Simulation summary

CuAl₂Se₄ [P4̄2m], neutral Al-site vacancy (VAl), relative to the pure elements, supercell of 28 atoms by PBEsol → E_f 3.08 eV
KC2N2I [C2/m], neutral N vacancy, 24-atom cell, from the pure elements by r2SCAN+D3(BJ)-ATM → E_f 4.45 eV
MoSeTe, Te-site P (PTe) in a sheet, 1/12 substitution by PBEsol → total spin moment per cell 1 μB, largest local spin magnetic moment μ_spin 0.225 μB
Ga2TeSe [P63mc], sheet, 2 layers by HSE06+D3 → calculated minimum direct band gap 1.748 eV, harmonic mean of the directional hole effective masses 0.202 m_e; vs experiment: GaTe0.5Se0.5 (alloy, monoclinic, C2/m): band gap = 1.8 eV (nanostructure, photoluminescence)